Computed values

ordered YGa0.5Al0.5N2 (space group Cm); HSE06@PBE; computed band gap 2.4 eV
Li7Au2N3 (space group R-3m); DFT-PBE; density 5.684 g/cm³; mean distance to the nearest neighbour 2.048 Å; lattice constant a 6.377 Å; lattice constant c 12.06 Å; mean distance from Au to its 2 nearest neighbours 2.068 Å
rutile NiF2 (space group P42/mnm), Se_F, -0.8% (001) epitaxial strain, dopant fraction 1/16; DFT-PBEsol; net spin moment of the cell 0.999 μB; largest spin moment on one atom 1.564 μB
FeCoSi4 (space group R-3m); DFT (LDA); computed band gap 0.0 eV
CdCu3O4 (space group P3m1), V_O⁰ (site 3 of 4), supercell size: 32 atoms, reference: pure elements; MACE-MPA-0 (machine-learned potential); formation energy 1.2 eV
Ta2NbN3 (space group R32); DFT-PBEsol; computed gap between filled and empty levels 0.000 eV
NaNbO3 (space group R3c); PBE0; computed band gap 4.8 eV; vs experiment: NaNbO3 (Pbcm): band gap 3.26 eV
tetragonal LaNbO4, (001) face, 5.9 Å thin film; DFT-PBE; electron affinity 2.6 eV
low-temperature Li3AsO4, N_O (site 3 of 3), sublattice concentration 1/16; DFT-PBE (remark: doubtful: it includes the strain energy of another functional's geometry); substitution energy 5.2 eV
ordered ZrSi0.5Ge0.5 (space group Pmn21), (100) face, 11.5 Å thin film; DFT-PBEsol; surface energy 1.9 J/m2
C (space group R-3m), two-dimensional structure, 3 monolayers; PBE+D2; work function 4.3 eV; vs experiment: C (graphene, P63/mmc): work function 4.6 eV (monolayer)
wurtzite CdS; DFT-PBE; volume 26 Å³/atom; vs experiment: volume 25.12 Å³/atom (diffraction)